Computed values

formula  symmetry  case  method  result  measured
CdHgSSe  P3m1  -  MACE-MPA-0 (machine-learned potential)  bulk modulus B_0 43 GPa  -
NiAu  R-3m  -3% biaxial strain in the (0001) plane, other dimensions held  PBE  magnetic moment 0.19 μB/atom  -
lithium strontium indium telluride (Li3SrInTe4)  P-43m  -  PBE  computed E_g 0.96 eV  -
manganese iridium nitride (Mn3IrN)  P-4m2  [100] axis strained uniaxially by -1.6%  PBE  average volume per atom 11.4 Å³ per atom  unstrained Mn3IrN (Pm-3m): volume 11.98 Å³/atom (diffraction)
lanthanum scandium gallium oxide (La2ScGaO6)  P4/mmm  -  MACE-MPA-0 (machine-learned potential)  average volume per atom 12.7 Å³ per atom  -
magnesium zinc selenide (MgZn2Se3)  Imm2  -  mBJ  directionally averaged hole effective mass (harmonic mean) 0.490 m_e  -
HfZr2NbO8  C222  -  PBEsol  ΔE_f -3.27 eV per atom  -
cubic perovskite rubidium cadmium fluoride  -  -  r2SCAN  computed E_g 3.87 eV  -